{"formula": "marcasite-type FeSe₂", "sg": "Pnnm", "lab value": "volume 16.52 Å³/atom (198 K, diffraction)", "xc": "PBE+D3(BJ)", "V/N [Å³/atom]": 16.1}
{"formula": "ordered W₀.₅Mo₀.₅Al₅", "sg": "P312", "case": "-1.5% uniaxial strain along [11-20]", "xc": "DFT (PBE)", "V/N [Å³/atom]": 15.3}
{"formula": "HgCdAsCl", "sg": "P3m1", "case": "at 1.5 GPa", "xc": "PBE+D3", "calculated band gap Eg [eV]": 0.00}
{"formula": "ordered Zr₀.₅Ti₀.₅O₂", "sg": "C2/m", "case": "+1.6% uniaxial strain along [010]", "xc": "DFT (PBEsol)", "d_max from O to its first coordination shell [Å]": 2.202, "average Poisson strain [%]": -0.401}
{"formula": "Zr₂NCl", "sg": "P6̄m2", "case": "-1.2% biaxial strain in the (0001) plane", "xc": "DFT-LDA", "density of states N(E) averaged over approximately EF ± 0.2 eV [states/eV per atom]": 0.341, "average vF [10⁵ m/s]": 4.156}
{"formula": "VHfN₂", "sg": "Pmmm", "xc": "DFT (PBE)", "d_max from N to its first coordination shell [Å]": 2.204}
{"formula": "Al₂InN₃", "sg": "P3m1", "case": "-4.5% biaxial strain in the (0001) plane", "xc": "GW (G₀W₀@PBE)", "calculated band gap Eg [eV]": 1.84}
{"formula": "TiNbSr₂O₆", "sg": "P4/mmm", "case": "-0.8% uniaxial strain along [001]", "xc": "DFT (PBE)", "lattice parameter a [Å]": 4.012, "c lattice constant [Å]": 7.952, "density [g cm⁻³]": 5.346, "average nearest-neighbor distance [Å]": 2.142, "shortest O–neighbor distance in the first coordination shell [Å]": 1.977, "d_max from O to its first coordination shell [Å]": 2.006}
{"formula": "NiCrSe₂", "sg": "P3̄m1", "case": "+0.8% uniaxial strain along [1-100]", "xc": "DFT (PBEsol)", "average Poisson strain [%]": -0.257}
{"formula": "VBi₂PO₈", "sg": "I4̄", "xc": "PET-OMAD-S (machine-learned potential)", "modulus of rigidity (Hill average) [GPa]": 43.13, "Young's modulus (Voigt–Reuss–Hill average) [GPa]": 117.1, "C11 [GPa]": 200.3, "C12 [GPa]": 134.5, "C13 [GPa]": 97.82, "C33 [GPa]": 179.5}
{"formula": "NbSnH₄", "sg": "R3̄m", "case": "on the lattice of TiNbH4", "xc": "DFT (PBEsol)", "density of states N(E) averaged over approximately EF ± 0.2 eV [states/eV per atom]": 0.388}
{"formula": "Rb2NbCl6", "sg": "Fm-3m", "xc": "DFT (PBE)", "density of states N(E) averaged over approximately EF ± 0.2 eV [states/eV per atom]": 0.888}
{"formula": "AgW₃", "sg": "P2/m", "xc": "AM05", "ΔEf [eV per atom]": 0.51}
{"formula": "MoMnN₂", "sg": "P6̄m2", "case": "at 3 GPa", "xc": "DFT (PBEsol)", "density of states N(E) averaged over approximately EF ± 0.4 eV [states/eV per atom]": 0.473, "largest local magnetic moment (spin contribution) [μB]": 1.978}
{"formula": "ordered ZnS₀.₆Se₀.₄", "sg": "R3m", "case": "-2% uniaxial strain along [1-100]", "xc": "DFT (PBE)", "average Poisson strain [%]": 0.574}
{"formula": "Zr₂CN", "sg": "P4/mmm", "xc": "r2SCAN+SOC", "remark": "doubtful: it includes the strain energy of another functional's geometry", "ΔEf [eV per atom]": -1.56}